First-principles data

Compound & Symmetry & System & Theory & Remark & Result & experiment \\
\hline
monoclinic Mo2TiSi3Ge3 & C2 & +1.2% uniaxial strain along [010] & DFT (r2SCAN) & - & longest center-to-vertex distance in the Si coordination polyhedron 2.841 angstrom; average transverse strain -0.195 % & - \\
hexagonal PtKH3 & P63/mmc & - & PET-OMat-S (machine-learned potential) & - & ΔEf -0.3 eV per atom & - \\
trigonal selenium & - & - & DFT (PBEsol) & doubtful: the result may owe much to the strain of another method's geometry & theoretical Eg (direct) 1.456 eV & smallest direct gap = 1.95 eV (at an unstated temperature) \\
In5Ga2AlN8 & P3m1 & +3.38% shear strain between [1-100] and [11-20] & hybrid DFT (HSE06) & - & theoretical Eg (direct) 1.200 eV; E_strain 3.576 meV atom⁻¹; shear stress component 2.450 GPa & - \\
InGaSb2 & P3m1 & - & DFT-LDA & - & frequency of the lowest Γ-point optical mode (negative values denote imaginary frequencies) 33.15 cm^-1 & - \\
monoclinic BiKSTe & P21/m & - & DFT-LDA & - & total energy with respect to the R3m configuration with 33% unlike-atom pairs 9.940 meV atom⁻¹ & - \\
orthorhombic Hg2PbSSe2 & Cmc21 & - & DFT (PBEsol) & - & D_calc 7.251 g/cm^3; ⟨dNN⟩ 2.608 angstrom; length of lattice vector a 12.85 angstrom; b-axis lattice constant 8.178 angstrom; lattice constant c 6.959 angstrom; average Pb-site bond length (4 nearest neighbors) 2.891 angstrom & - \\
monoclinic Zr2Cu4Te5S & Cm & +3% biaxial strain in the (001) plane & DFT (r2SCAN) & - & E_strain 12.27 meV atom⁻¹; mean in-plane stress (negative in compression) 2.656 GPa & - \\
rhombohedral Ti3WHfC5 & R3m & at 2 GPa & DFT (r2SCAN) & - & length of lattice vector a 3.103 angstrom; lattice constant c 38.05 angstrom; D_calc 8.887 g/cm^3; ⟨dNN⟩ 2.182 angstrom; shortest Hf–neighbor distance in the first coordination shell 2.252 angstrom; longest center-to-vertex distance in the Hf coordination polyhedron 2.264 angstrom & - \\
orthorhombic Sn3Sr4Si & Pmm2 & - & hybrid DFT (HSE06) & - & theoretical energy band gap 0.0 eV & - \\
tetragonal CaSr4O5 & I4/m & - & DFT (PBEsol) & doubtful & CBM effective mass 0.51 m_e & - \\
tetragonal AlIn4P3Sb2 & I-4m2 & - & vdW-DF2 & - & volume 31 A^3/atom & - \\